Zn2Hg2S2TeSe (Pm) (-0.5% (001) biaxial strain) was studied in DFT (PBE), where its lattice parameter a equals 6.873 Å, its cell parameter along the b axis equals 4.202 Å, its cell parameter along the c axis equals 7.355 Å, its density equals 6.274 g/cm3, its mean nearest-neighbour distance equals 2.465 Å and its shortest S–X distance (X in the first shell) equals 2.341 Å.

Within DFT (PBE), Ag2Ga3 (P-3m1) is found to have a cell volume per atom of 19.6 Å^3/atom.

AgAl3 (P4/mmm) (lattice fixed to that of CoAl3) was studied in SCAN, where its density of electronic states g(E) within roughly 0.2 eV on either side of the Fermi level equals 0.299 states/eV per atom and its mean carrier speed at the Fermi energy equals 10.99 10⁵ m/s.

Within SCAN, TiHf2TaO8 (P2) (remark: doubtful: it includes the strain energy of another functional's geometry) is found to have a ΔE_f of -3.49 eV atom⁻¹.

BaZnAsF (P4/nmm) (on the lattice of BaZnPF) was studied in PBE+D3, where its hole conductivity effective mass (directional harmonic mean) equals 0.383 m_e.

AgLiNb2O6 (R3) was studied in BLYP, where its cell volume per atom equals 12.5 Å^3/atom.

Within r2SCAN meta-GGA, HfW2CN2 (P3m1) (9 GPa) is found to have a relative volume change of -2.584 %.

ScInN2 (Pna21) was studied in PET-MAD-S 1.6+D3(BJ) (machine-learned potential), where its elastic Debye temperature θ_D equals 402.5 K.

Within HSE06@PBE, HfSi2O6 (C222) (under uniaxial strain of +2% in the [010] direction, other dimensions fixed) is found to have a calculated direct gap E_g,dir of 6.777 eV.

Within DFT (PBE), Li2TaNbO6 (R3) (uniaxial [1-100] strain of +0.8%) is found to have a calculated bandgap energy of 3.49 eV.

Within MACE-MPA-0 (machine-learned potential), Sn5Si9 (R3m) (remark: without LO-TO splitting) is found to have a maximum zone-center phonon frequency (no LO-TO splitting) of 400 cm⁻¹.

Within DFT (PBEsol), Ga3AlSbPAs2 (Pm) (-1.5% (001) biaxial strain) (remark: doubtful) is found to have a hole conductivity effective mass (directional harmonic mean) of 0.136 m_e.

Within DFT (PBEsol), AgAuTe (Cmcm) (-3% uniaxial strain along [001]) is found to have a cell volume per atom of 24.0 Å^3/atom.

Within DFT-LDA, SnSSe (P63mc) (lattice fixed to that of MoSSe) (remark: doubtful) is found to have a density of electronic states g(E) within roughly 0.2 eV on either side of the Fermi level of 0.548 states/eV per atom.

Y3ReO8 (Cmcm) was studied in DFT (PBE), where its cell volume per atom equals 12.6 Å^3/atom. As measured, Y3ReO8 (P21/c) has a volume of 12.09 Å³/atom (diffraction).

Within PBE+D3(BJ), GeSnS3Se (P3m1) (-4.5% (0001) biaxial strain, out-of-plane dimension fixed) is found to have a ΔE vs. the undeformed cell of 50.52 meV/atom and a mean biaxial stress (tension positive) of -9.038 GPa.

Within DFT-LDA, SnGe3Se3Te (Pm) (remark: doubtful: the gap is so narrow that the bands may be inverted) is found to have an electron band mass of 0.24 m_e.

Within PBE+U, Cr3Ag4CuO8 (P2) is found to have a maximum local spin moment of 2.930 Bohr magnetons.

Ga2Sb2SeTe5 (Pm) was studied in DFT-LDA, where its density of electronic states g(E) within roughly 0.2 eV on either side of the Fermi level equals 0.332 states/eV per atom.

γ-Si3N4 (Fd-3m) (+0.8% biaxial strain in the (110) plane) was studied in GFN1-xTB (tight binding), where its hole conductivity effective mass (directional harmonic mean) equals 0.892 m_e, its ΔE vs. the undeformed cell equals 2.019 meV/atom and its mean biaxial stress (tension positive) equals 4.424 GPa.

Cu2CoSiS4 (I-42m) was studied in DFT (PBEsol), where its density of electronic states g(E) within roughly 0.4 eV on either side of the Fermi level equals 0.424 states/eV per atom and its maximum local spin moment equals 1.876 Bohr magnetons.

Ru3Ge (Pm-3m) was studied in BLYP (remark: doubtful), where its maximum local spin moment equals 0.258 Bohr magnetons.

TiTaCSi (R3m) was studied in MACE-MPA-0 (machine-learned potential), where its Voigt–Reuss–Hill shear modulus equals 60.47 GPa, its VRH Young's modulus equals 161.7 GPa, its elastic tensor component C11 equals 291.0 GPa, its elastic tensor component C12 equals 137.0 GPa, its elastic tensor component C13 equals 121.0 GPa and its elastic tensor component C33 equals 190.9 GPa.

cubic SrTiO3 (Pm-3m) was studied in DFT-LDA, where its cell volume per atom equals 11.5 Å^3/atom. Experiment gives it a volume of 11.91 Å³/atom (diffraction).